First-principles data

Crystal  Symmetry  Case  measured  Theory  Remark  Result
tetragonal BeZnSi2P4  I-4  -  -  hybrid DFT (HSE06)  -  calculated band gap Eg 1.95 eV
orthorhombic ScCuSi  Pnma  -  density 4.81 g/cm³ (TiNiSi type, X-ray density, X-ray diffraction)  DFT (r2SCAN)  -  mass density 4.87 g/cm3; energy above the convex hull of competing phases -42 meV/atom; E_coh 4.89 eV atom⁻¹; electronic DOS g(EF) 0.30 per eV per atom
rhombohedral CaGa2Se2S2  R-3m  -  -  r2SCAN+rVV10  -  E_f -1.21 eV atom⁻¹
triclinic AgCoPO4  P-1  -  -  r2SCAN+U+rVV10  -  bulk modulus B0 85 GPa
LiNbO3-type LiTaO3  -  -  -  an optimally tuned hybrid (PBE-based)  -  tuned short-range Fock exchange fraction α 25.6 %; second central moment of the Wannier function used in the tuning procedure 1.07 Å²
Y2SeS2  Pnma  -  -  hybrid DFT (HSE06)  -  calculated Eg^dir 1.45 eV
tetragonal Cu3Ga3SiSe8  P-4  -  -  DFT (r2SCAN)  the crystal is unstable  reaction energy for release of solid selenium 0.75 eV per Se atom
tetragonal LaBi2O4Cl  P4/mmm  -  -  DFT (r2SCAN)  -  rigidity modulus 31 GPa; modulus of elasticity in tension 81 GPa
kotoite-type Mg3(BO3)2  -  -  -  DFT (r2SCAN)  -  bulk modulus B0 136 GPa
RbNa2YI6  R3  -  -  r2SCAN+rVV10  -  mass density 3.94 g/cm3; energy above the convex hull of competing phases 38 meV/atom; E_coh 3.17 eV atom⁻¹
(010)-oriented orthorhombic Mn5Al surface  Cmmm  -  -  DFT (r2SCAN)  -  E_surf 1.90 J/m^2
(310)-oriented tetragonal Ba2NbVO6 surface  I4/mmm  -  -  DFT (r2SCAN)  -  E_surf 1.18 J/m^2
tetragonal EuIr2Al2  P4/nmm  -  -  r2SCAN+U  -  total-energy difference between valence configurations (trivalent minus divalent) 0.27 eV per ion; divalent-to-trivalent volume collapse 2.9 %
rhombohedral TiVC2  R-3m  -  -  the RPA on the bulk modulus (on r2SCAN's orbitals)  -  bulk modulus in the random-phase approximation 283 GPa
FeCo4Ga  C2/m  -  -  r2SCAN+DMFT at 600 K with a fixed double counting  -  percentage of magnetic-ion-derived states at the poorer edge of the DMFT gap Eg, reported as 0 if Eg is zero or set by a wide band 0.00 %; DMFT lasting moment m averaged over the Fe sites 2.39 μ_B
(210)-oriented tetragonal Zr2Co2In surface  P4/mbm  -  -  DFT (r2SCAN)  -  E_surf 1.95 J/m^2
cubic NiAu7  Fm-3m  -  -  DFT (r2SCAN)  -  cell volume per atom 16.7 Å³ per atom
tetragonal Ag3AsS4  I-42m  -  -  hybrid DFT (HSE06)  -  modulus of elasticity in tension 38.6 GPa; rigidity modulus 14 GPa; bulk modulus (K) 51 GPa
C14 FeBe2  P63/mmc  -  -  DFT (r2SCAN)  -  rigidity modulus 158 GPa; modulus of elasticity in tension 353 GPa
rhombohedral Cr2Ir2C  R-3m  -  -  DFT (r2SCAN)  -  magnetic moment per atom 0.00 μB per atom
HfVO4  C2/m  (40-1) surface  -  DFT (r2SCAN)  -  E_surf 1.01 J/m^2
monoclinic Sb2AsSe2  C2/m  -  -  DFT (r2SCAN)  -  cell volume per atom 27.7 Å³ per atom
Ga2SnBi2  C2/m  -  -  r2SCAN+rVV10  -  magnetic moment per atom 0.00 μB per atom
orthorhombic Y2CuO4  Cmce  -  -  r2SCAN+U  -  maximum magnetic moment on an individual atom 0.57 μ_B; magnetization 0.00 T; energy gain of the FM state over the most stable alternative spin configuration -157 meV per magnetic atom
tetragonal Mg4Te3Se  P-4m2  -  -  DFT (r2SCAN)  -  E_f -1.15 eV atom⁻¹
(211)-oriented zinc blende CdS surface  -  -  -  r2SCAN+rVV10  -  E_surf 0.75 J/m^2
monoclinic CsSe4  P21/c  -  -  r2SCAN+rVV10  -  mass density 4.76 g/cm3; energy above the convex hull of competing phases -6 meV/atom; E_coh 2.85 eV atom⁻¹
CoGa4Al  I4/mcm  -  -  DFT (r2SCAN)  -  cell volume per atom 15.3 Å³ per atom
monoclinic C6H8N10  P21/c  -  -  r2SCAN+D4  -  magnetic moment per atom 0.00 μB per atom
(011)-oriented orthorhombic Ti3SbN surface  Imma  -  -  DFT (r2SCAN)  -  E_surf 1.59 J/m^2
orthorhombic BaAl4S7  Pmn21  -  volume 22.61 Å³/atom (293 K, diffraction)  DFT (r2SCAN)  -  cell volume per atom 23.0 Å³ per atom
X2-Sc2SiO5  -  -  -  derived from r2SCAN and from diffusion Monte Carlo on cohesion (with LDA's fixed nodes)  -  DMC cohesive energy density 0.586 eV/Å³